DFT results

## InS (P6<sub>3</sub>/mmc), under 1.5 GPa pressure
PBE+D3(BJ) results
density: 4.684 g/cm³
mean distance to the nearest neighbour: 2.709 Å
shortest distance from In to another atom: 2.709 Å
expt.: InS (orthorhombic, Pnnm) at ambient pressure: density = 5.2 g/cm³ (298 K)

## ZnMg<sub>3</sub>O<sub>4</sub> (R-3m)
MACE-MPA-0 (machine-learned potential) results
volume: 9.8 Å³ per atom

## Y<sub>2</sub>OTe<sub>2</sub> (P-6m2), -1% uniaxial deformation along [0001]
PBE results
calculated smallest direct gap: 1.071 eV

## Zr<sub>2</sub>RuN<sub>3</sub> (P-3m1)
PBE results
volume: 11.2 Å³ per atom

## KO<sub>3</sub>Br (R3m)
PBE results
remark: without LO-TO splitting
highest zone-center phonon frequency: 759 cm⁻¹

## Al<sub>4</sub>In<sub>3</sub>P<sub>3</sub>As<sub>4</sub> (R3m), -1.6% uniaxial deformation along [0001]
PBEsol results
mean transverse strain: 0.377 %

## Zn<sub>5</sub>Mg<sub>3</sub>O<sub>8</sub> (P3m1), P3m1-ordered, unlike-pair fraction 25%
rigid-ion Morse (force field) results
energy relative to the P3m1 order with 12% unlike pairs: -0.129 meV/atom

## cubic FeBaO<sub>3</sub> (Pm-3m), (110)-layered antiferromagnetic order
PBEsol results
volume: 12.0 Å³ per atom
expt.: FeBaO3 (R3m): volume = 13.08 Å³/atom (293 K, diffraction)

## alpha-GaN, (0001)-plane biaxial strain: +1.5%
GLLB-SC results
calculated band gap: 2.99 eV
expt.: unstrained GaN (2H, P63mc): band gap = 3.44 eV (direct)

## MgHg4S5 (I-4m2)
PBEsol results
lowest optical phonon at the zone centre (negative if imaginary): 23.87 cm⁻¹

## ZrHf<sub>2</sub>SiO<sub>8</sub> (Cm), under 7.5 GPa pressure
PBE results
remark: doubtful
hole mass (harmonic mean over directions): 2.507 m_e

## Sn<sub>3</sub>TiS<sub>8</sub> (R-3m)
SevenNet-l3i5 (machine-learned potential) results
formation energy: -0.59 eV per atom